Calculated properties

[r2SCAN + T-matrix and Boltzmann transport] 4H-SiC (space group P63mc, hexagonal), Mg substituting for C, 4H polytype, quasi-cubic (k) C site, charge +2, 2 unpaired electrons, Mg relaxed off the site, no free-carrier scattering, 1e20 defects/cm³, averaged over directions (remark: this method missed its lab check on dopants that give free carriers; the defect's scattering is probably a little low; leaves out scattering by the defect's spin or reorientation; may not be converged in the phonon mesh): lattice thermal conductivity at 200 K = 256 W/(m K), lattice thermal conductivity at 400 K = 118 W/(m K), lattice thermal conductivity at 600 K = 83.3 W/(m K)
[HSE06 (partly with r2SCAN force constants) + Boltzmann transport (3- and 4-phonon and isotope scattering)] c-BP (remark: only informally compared with measurements): lattice thermal conductivity at 200 K = 1050 W/(m K), lattice thermal conductivity at 300 K = 536 W/(m K), lattice thermal conductivity at 400 K = 354 W/(m K), lattice thermal conductivity at 600 K = 211 W/(m K); vs lab value: thermal conductivity = 490 W/(m K) (295 K, time-domain thermoreflectance)
[r2SCAN + T-matrix and Boltzmann transport] zinc-blende InAs (space group F-43m), S on As's site, charge +1, no free-carrier scattering, 1e20 defects/cm³ (remark: this method missed its lab check on dopants that give free carriers; the defect's scattering is probably a little low; the host's gap nearly or wholly closes in this functional): lattice thermal conductivity at 200 K = 31.5 W/(m K), lattice thermal conductivity at 400 K = 14.8 W/(m K), lattice thermal conductivity at 600 K = 9.16 W/(m K)
[r2SCAN + T-matrix and Boltzmann transport] AlN, Ba substituting for Al, charge -1, no free-carrier scattering, 1e20 defects/cm³, averaged over directions (remark: this method missed its lab check on dopants that give free carriers; the defect's scattering is probably a little low): lattice thermal conductivity at 200 K = 125 W/(m K), lattice thermal conductivity at 400 K = 84.5 W/(m K), lattice thermal conductivity at 600 K = 64.6 W/(m K)